First-principles data

lithium gallate (LiGaO₂) in P4/mmm, no. 123, (110) surface plane, 4.2 Å thick layer / GGA-PBE / computed minimum vertical band gap: 1.590 eV [experiment: bulk LiGaO2 (Pna21): band gap 5.6 eV (powder, optical band gap)]
Mg3ZnO4 in I4/mmm, (100) surface, 8.5 Å film / HSE06@PBE / computed minimum vertical band gap: 4.426 eV